Calculated properties

crystal, symmetry, case, experiment, functional, "calculated direct gap E_g,dir [eV]"
corundum-type Ga2O3, -, uniaxially strained by -1% along [0001], "unstrained Ga2O3 (α (corundum), R-3c): smallest direct gap = 5.3 eV", PBEsol, 3.052
SnSi3O8, C2/m, -, -, SCAN, 3.751
monoclinic ZrO2, P21/c, -, "smallest direct gap = 5.3 eV (monoclinic, electron energy loss spectroscopy)", r2SCAN, 4.155
Al2InGaO6, P-3m1, "+1.6% biaxial strain in the (0001) plane, other dimensions held", -, HSE06@PBE, 3.916
InGaAlAs3, P6_3mc, -, -, LAK, 0.977
Ba2TiSnO6, P4/mmm, -1.6% isotropic strain within the (100) plane, -, HSE06, 3.500
ordered Si0.5Ge0.5, I-4m2, -1.6% isotropic strain within the (001) plane, -, HSE06@PBE, 1.201
BiNbBr8, C2/m, -, -, HSE06@PBE, 1.443
LaTeCl, P4/nmm, -2.4% uniaxial strain along [110], -, PBE0, 1.720
Ca3BiCl3, Pm-3m, -, -, AM05, 1.823
tetragonal BaTiO3, P4mm, "uniaxial [001] strain of +1.6%, laterally clamped", "unstrained BaTiO3 (tetragonal, P4mm): smallest direct gap = 3.05 eV (single crystal, 298 K, from k^2 extrapolation, optical absorption edge)", HSE06, 3.856
PbFCl-type SrFCl, -, uniaxially strained by +3% along [100], -, GW (G0W0@LDA), 8.948